As₄BaCd₄Sr in P-3m1 by PBE0@PBE => calculated lowest direct bandgap 1.400 eV
CSTiZn in R3m by SevenNet-l3i5 (machine-learned potential) => lowest optical-branch frequency at the BZ center (negative for an imaginary mode) 88.37 1/cm
Al₂Au in I4/mcm, +0.75% biaxial strain in the (110) plane by PET-OMAD-S (machine-learned potential) => mean atomic volume 17.2 Å³/atom; vs observed: unstrained Al2Au (Fm-3m): volume 18.00 Å³/atom (diffraction)
WSe₂ (tungsten diselenide), two-dimensional structure by GGA-PBEsol => calculated E_g 1.68 eV